Simulation summary

Compound  Space group  Method  Remark  Result
intermetallic RhInSn2  Cmce  r2SCAN  -  volume per atom 22.2 Å³ per atom
Na4GaVN4 (sodium gallium vanadium nitride)  P21212  HSE06  -  calculated energy gap 2.85 eV
ErCl2 (erbium chloride)  P63/mmc  vdW-DF-cx  4f moments left out  net magnetic moment μ 0.00 μB/atom
LaY(BO3)2  Pmn21  an estimate of Ce³⁺'s light (PBEsol ΔSCF and a learned potential's force constants, scaled to measurement)  -  predicted energy of the 5d–4f luminescence of Ce³⁺ 3.46 eV